Computed values

We ran LDA on MgGeP2O8 (#12) (-2% uniaxial strain parallel to [001]) and found that its average volume per atom is 10.0 Å³/atom.
We ran GGA-PBEsol on InAlBAs3 (#31) and found that its average volume per atom is 20.9 Å³/atom.
When Ta3TiCN3 (#6) is calculated with GGA-PBEsol, the average volume per atom is 10.5 Å³/atom.
We ran AM05 on RbLaF4 (#123) and found that its average volume per atom is 18.3 Å³/atom. Experimentally, RbLaF4 (Pnma) has a volume of 16.84 Å³/atom (295 K, diffraction).
We ran PET-MAD-S 1.6 (machine-learned potential) on ZnCdAs2P2 (#1) and found that its average volume per atom is 22.0 Å³/atom.
We ran PET-OMAD-S (machine-learned potential) on Ca4P2O (I4/mmm) and found that its average volume per atom is 21.1 Å³/atom.
We ran SevenNet-l3i5 (machine-learned potential) on Fe2PdPt (#119) and found that its average volume per atom is 13.8 Å³/atom.
We ran r²SCAN on BaLaNi2Bi2 (#164) and found that its average volume per atom is 27.4 Å³/atom.
When Cd3Hg2Te5 (#119) is calculated with MS1, the average volume per atom is 34.9 Å³/atom.
We ran GGA-PBEsol on LiAlI4 (#82) and found that its average volume per atom is 39.4 Å³/atom.
We ran PET-MAD-S 1.6 (machine-learned potential) on MgZr2Zn (P4/mmm) and found that its average volume per atom is 20.1 Å³/atom.
We ran GGA-PBEsol on Mg2GaPN4 (#31) and found that its average volume per atom is 11.0 Å³/atom.
We ran HSE06 on Sn3Si2 (Imm2) (+1% uniaxial strain along [010]) and found that its average volume per atom is 28.7 Å³/atom.
When PbSnSSe (R3m) is calculated with CHGNet 0.3.0 (machine-learned potential), the average volume per atom is 27.4 Å³/atom.
We ran GFN1-xTB (tight binding) on In3Al4P4As3 (#160) and found that its average volume per atom is 23.6 Å³/atom.
When LiYSTe (#156) is calculated with r²SCAN, the average volume per atom is 26.7 Å³/atom.
When Ca6TiO8 (#225) is calculated with r²SCAN, the average volume per atom is 13.9 Å³/atom.
When Al2Se3 (#109) is calculated with GGA-PBEsol, the average volume per atom is 27.2 Å³/atom. When Al2Se3 (Cc) is measured, the volume is 24.63 Å³/atom (diffraction).
We ran SOGGA on SnGe5 (P-4m2) and found that its average volume per atom is 24.4 Å³/atom.
When GeC (#187) (-1% (0001) biaxial strain) is calculated with GFN1-xTB (tight binding), the average volume per atom is 12.5 Å³/atom.
When ZrTi2Se6 (#148) is calculated with GFN1-xTB (tight binding) (remark: doubtful: it relaxed to a cell whose proportions differ from the given one's by over 8%), the average volume per atom is 20.6 Å³/atom.
When Ga6AlAsSb6 (Imm2) (+0.5% uniaxial strain along [100]) is calculated with PET-OMAD-S (machine-learned potential), the average volume per atom is 27.7 Å³/atom.
When ZrSc2Pt3Pd3In3 (#44) is calculated with HISS, the average volume per atom is 17.5 Å³/atom.
We ran GGA-PBEsol on 33R-SiC (+1.5% (0001) biaxial strain) and found that its average volume per atom is 10.6 Å³/atom. In experiments on unstrained SiC (P3m1), the volume is 10.33 Å³/atom (diffraction).
When RbK2H2F (#139) is calculated with MS1, the average volume per atom is 23.2 Å³/atom.
We ran PBEsol+D3(BJ) on GeF4 (I-43m) (at 2 GPa) and found that its average volume per atom is 13.5 Å³/atom. Measurements on GeF4 (I-43m) at ambient pressure find a volume of 16.50 Å³/atom (diffraction).
When rhombohedral perovskite LaGaO3 is calculated with HSE06, the average volume per atom is 11.8 Å³/atom. Measurements on it find a volume of 11.91 Å³/atom (diffraction).
We ran GGA-PBEsol on Cd4Zn2SeS3Te2 (#5) (-1.5% (001) biaxial strain) and found that its average volume per atom is 25.8 Å³/atom.
When SrCO3 (#44) is calculated with HSE06, the average volume per atom is 13.9 Å³/atom. Measurements on SrCO3 (Pnma) find a volume of 12.76 Å³/atom (diffraction).
We ran HSE06 on HfZrTaNbGe2 (#15) and found that its average volume per atom is 18.4 Å³/atom.
When SrNiTeO6 (#149) is calculated with MACE-MPA-0 (machine-learned potential), the average volume per atom is 13.6 Å³/atom.
We ran vdW-DF3-opt2 on BeHgS2 (#115) (-2.25% uniaxial strain parallel to [001]) and found that its average volume per atom is 19.3 Å³/atom.